- Zr$_{2}$HfTiO$_{8}$ (space group P1, No. 1), +1% biaxial strain in the (100) plane: TPSS mean atomic volume 11.5 Å³/atom
- α-Al: PBE+D3 mean atomic volume 16.0 Å³/atom [experimental value: volume 16.41 Å³/atom (diffraction)]